Simulation summary

## Si₄GeC (space group Pm)
GGA-PBEsol results
density: 3.363 g/cm3
average nearest-neighbor distance: 2.106 Å
lattice parameter a: 7.381 Å
b-axis lattice constant: 3.267 Å
lattice parameter c: 8.345 Å
β angle of the conventional unit cell: 104.8 °

## SnSSe (space group C2/m)
PBE+D3 results
calculated band gap Eg: 0.66 eV
observed: SnSSe (alloy, P-3m1): band gap 1.59 eV (nanostructure, diffuse reflectance)

## NiAs-type VP (space group P6₃/mmc)
GGA-PBEsol results
formation energy per atom: -0.93 eV atom⁻¹
observed: formation enthalpy -255.2 kJ/mol (298 K, relative to red phosphorus)

## Fe3Ni2 (space group Fmmm), (010) surface, 5.7 Å film
GGA-PBE results
surface energy: 2.29 J/m²

## Au₄Pd (space group C2/m)
PET-OMat-S (machine-learned potential) results
bulk modulus K: 142 GPa

## HfPtSe3Te, P substituting for Te (next to 1 Hf and 2 Pt) in a sheet, 25% P
r²SCAN results
D(E) averaged from about 0.4 eV below to about 0.4 eV above EF: 0.149 states/eV per atom

## GaInS₂ (space group P3̄m1), (0001) biaxial strain, ε∥ = +0.75%
PBE+D3(BJ) results
lattice parameter a: 3.751 Å
lattice parameter c: 15.80 Å

## In₃AsP₂ (space group P4mm)
GGA-PBE results
density: 5.820 g/cm3
average nearest-neighbor distance: 2.618 Å
lattice parameter a: 3.985 Å
lattice parameter c: 8.646 Å
average nearest-neighbor distance around P (CN = 6): 2.786 Å